DFT results

crystal, symmetry, functional, remark, result
B8 magnesium telluride, -, SCAN, -, net spin moment 0.00 μB per atom
Ba3Si2O5Br4, P4212, "an estimate of Ce³⁺'s light (PBEsol ΔSCF and a learned potential's force constants, scaled to measurement)", in a strongly distorted host, "estimated Eem (Ce³⁺, 5d→4f) 3.59 eV"